Calculated properties

Within SevenNet-l3i5 (machine-learned potential), Cs2MgPbS4 (I-42m) is found to have a V/N of 32.5 Å3/atom.
double perovskite strontium aluminum tantalate (Fm-3m) was studied in BEEF-vdW, where its V/N equals 12.2 Å3/atom.
Within DFT-r2SCAN, ordered Cs0.25K0.75Cl (Cmmm) is found to have a V/N of 34.2 Å3/atom.
Cu2HgPbS4 (I-42m) (4 GPa) was studied in DFT-HSE06, where its V/N equals 21.1 Å3/atom.
Within DFT-PBEsol, Gd3GaO (Pm-3m) (-2.4% uniaxial strain along [001]) (remark: not the ground state) is found to have a V/N of 20.5 Å3/atom.
In the lab, unstrained Fe3O4 (Fd-3m) shows a volume of 10.56 Å³/atom (diffraction). Within DFT-PBEsol, magnetite (iron(II,III) oxide) (Fd-3m) (-3% [001] uniaxial strain) (remark: doubtful) is found to have a V/N of 9.3 Å3/atom.
Within PET-OMat-S+D3(BJ) (machine-learned potential), ScGeTe3 (P-31m) is found to have a V/N of 29.4 Å3/atom.
K2ScInO4 (P2/m) was studied in SevenNet-0 (machine-learned potential), where its V/N equals 14.6 Å3/atom.
Within DFT-HSE06, InCu (Pmma) is found to have a V/N of 17.6 Å3/atom.
CaPt2Sn (P4/mmm) was studied in DFT-HSE06, where its V/N equals 19.1 Å3/atom.
Within MACE-MPA-0 (machine-learned potential), ordered Ta0.5Nb0.5As2 (Cm) (-3% [001] uniaxial strain) is found to have a V/N of 17.9 Å3/atom.
InYO2 (P63/mmc) was studied in SCAN, where its V/N equals 16.6 Å3/atom.
MgScCu (I4mm) was studied in DFT-HSE06, where its V/N equals 19.1 Å3/atom.
When unstrained Mg2Si (Fm-3m) is measured, the volume is 21.22 Å³/atom (diffraction). antifluorite magnesium silicide (-1% (001) biaxial strain) was studied in DFT-HSE06, where its V/N equals 20.8 Å3/atom.
K2Pd2PtTe4 (C2/m) was studied in PET-OMAD-S (machine-learned potential), where its V/N equals 29.5 Å3/atom.
Within DFT-PBEsol, Nb4Mo (I4/m) (-0.5% (001) biaxial strain) is found to have a V/N of 16.9 Å3/atom.
Within vdW-DF-C09, LiRuF6 (P312) (+3% (11-20) biaxial strain) is found to have a V/N of 12.2 Å3/atom.
Ti3Ir2ZnGaAl2 (Amm2) was studied in SevenNet-l3i5 (machine-learned potential), where its V/N equals 15.4 Å3/atom.
Within DFT (LDA), RbLiSe (P4/nmm) is found to have a V/N of 24.5 Å3/atom.
ordered Mg0.2Zn0.8Se0.4Te0.6 (I-4m2) (-2.4% [001] uniaxial strain) was studied in DFT-r2SCAN, where its V/N equals 26.7 Å3/atom.
In experiments on unstrained NbNi3 (I4/mmm), the volume is 12.14 Å³/atom (diffraction). γ''-NbNi3 (I4/mmm) (+0.5% uniaxial strain along [110]) was studied in DFT (LDA), where its V/N equals 11.7 Å3/atom.
PdPtAgZn (I4/mmm) was studied in N12, where its V/N equals 15.0 Å3/atom.
Within DFT-PBEsol, Rb4IBr3F4 (Amm2) is found to have a V/N of 27.1 Å3/atom.
TaCu (Pmmn) was studied in DFT-r2SCAN, where its V/N equals 15.0 Å3/atom.